Computed values

cubic antiperovskite La₃AlN; r²SCAN+rVV10; perceptual lightness L* 79; CIELAB a* (+ red, − green) 7; b* 1; chroma C* 8
triclinic AgV₂F₁₂ in P1̄, #2; r²SCAN+rVV10; Curie temperature 1.3 K; mean-field critical temperature 5.3 K; Curie-Weiss temperature θ_CW 5.3 K; width of the magnon spectrum 5.4 meV
RaTa2V2O11 in R-3m; r²SCAN shifted to the HSE06 gap; photon energy at which the direct absorption coefficient reaches 1 μm⁻¹ 4.51 eV; theoretical excess of the optical onset over the energy gap 0.40 eV; photon energy at which the direct absorption coefficient reaches 10 μm⁻¹ 4.83 eV; α_dir(589 nm) 0.00 per μm; theoretical maximum power conversion efficiency of a 0.5 μm thick solar cell from direct absorption 0.0 %
rhombohedral Tl₃MoO₃F₃ in R3, #146; DFT-r2SCAN; energy above the hull (EAH) 0.0 meV/atom; cohesive energy (E_coh) 4.31 eV atom⁻¹; calculated density 7.35 g/cm³; formation energy with SOC -1.946 eV atom⁻¹
orthorhombic Mg₂AuZn₃ in Fmmm, #69; DFT-r2SCAN; volume per atom 17 Å^3/atom
C40H24N6O8Zn2 in P-1; r²SCAN+rVV10; in-plane effective electron mass m*_e,∥ 6.4 m_e; electron DOS mass m_de 5.6 m_e; effective density of states for electrons at T = 300 K 3.3e+20 cm^-3; energy separation to the next conduction band 0.00 eV; valence-band hole effective mass 4.2 m_e; hole eff. mass (in-plane) 7.0 m_e
tetragonal Hf₂Pd₃Pt in P4mm, #99; DFT-r2SCAN; wavelength of the dip in reflectivity 490 nm; reflectance R(λ_dip) 36 %
tetragonal Hf₄TiIn₃ in P4/mmm, #123; DFT-r2SCAN (remark: metallic, and in good metals electrons carry most of the heat); B/G 2.22; longitudinal wave speed c_L 3.97 km s⁻¹; shear-wave speed c_s 2.10 km s⁻¹; Debye sound velocity v_D 2.35 km s⁻¹; T_D 254 K; lower limit of lattice thermal conductivity 0.60 W m-1 K-1
rhombohedral CsSmS₂ in R3̄m, #166; r²SCAN+rVV10; splitting of the top two valence bands 0.00 eV
orthorhombic Ca₂InGaSe₅ in Cmc2₁, #36; DFT-r2SCAN; band gap E_g neglecting spin-orbit coupling (r2SCAN) 1.60 eV
trigonal HfTaMoO₆ in P3̄1c, #163; r²SCAN+U; n(O 2p) per atom summed over filled states 4.9; mean energy of the filled oxygen 2p states measured from the valence band edge -3.44 eV
monoclinic CuZn₁₃ in C2/m, #12; DFT-r2SCAN; C_abs/V of a small sphere in water (400–700 nm) 5.6 μm²/μm³; C_abs/V of a small sphere in water (700–1350 nm) 1.8 μm²/μm³
rhombohedral La₂ZnCoO₆ in R3̄, #148; r²SCAN+U; second-order elastic constant C15 15.2 GPa
rhombohedral CaNi₂Sb in R3̄m, #166; DFT-r2SCAN; product of resistivity and electron mean free path along the least favourable axis 48.3 ×10⁻¹⁶ Ω m²
W2NiIr9 in P4/mmm; DFT-r2SCAN; Drude plasma energy ħΩ_p 3.95 eV; Fermi-surface rms average of v_F 3.84 ×10⁵ m/s; product of electrical resistivity ρ and carrier mean free path λ 13.6 ×10⁻¹⁶ Ω m²; lowest plasma frequency ω_p 3.26 eV; maximum plasma frequency 4.26 eV; resistivity × MFP along the best axis 11.7 ×10⁻¹⁶ Ω m²
hexagonal Hf₄GaC₂P in P6̄m2, #187; DFT-r2SCAN; N(E_F) with SOC 0.32 per eV per atom
CuGaCl4 in Pna21; DFT-r2SCAN; bulk modulus 9 GPa
hexagonal CaPd₆Bi₄ in P6̄m2, #187; DFT-r2SCAN; perceptual lightness L* 76; CIELAB a* (+ red, − green) 3; b* 5; chroma C* 6
orthorhombic LaAuGa₃ in Cmcm, #63; DFT-r2SCAN; n(La 5d) per atom summed over filled states 2.1; occupied La 5d band centre relative to E_F -2.52 eV; n(La 4f) per atom summed over filled states 0.2; occupied La 4f band centre relative to E_F -1.72 eV; n(Au 5d) per atom summed over filled states 9.5; occupied Au 5d band centre relative to E_F -5.46 eV
Nb5Pd4Pt in P4/mmm; DFT-r2SCAN; ε′(633 nm) -15; imaginary permittivity ε″ at 633 nm 26
monoclinic HoCuW₂O₈ in P2/c, #13; DFT-r2SCAN; volume per atom 12 Å^3/atom [measured: volume 12.17 Å³/atom (diffraction)]
monoclinic CsRbTl₂Cl₄ in P2/m, #10; r²SCAN+rVV10; n(Cs 5p) per atom summed over filled states 6.0; mean energy of the filled cesium 5p states measured from the valence band edge -6.81 eV; n(Rb 4p) per atom summed over filled states 6.0; mean energy of the filled rubidium 4p states measured from the valence band edge -9.45 eV; n(Tl 6s) per atom summed over filled states 1.9; mean energy of the filled thallium 6s states measured from the valence band edge -3.13 eV
cubic CoCu₇ in Fm3̄m, #225; DFT-r2SCAN; volume per atom 12 Å^3/atom
face-centered cubic holmium; DFT-r2SCAN; perceptual lightness L* 79; CIELAB a* (+ red, − green) 1; b* 1; chroma C* 1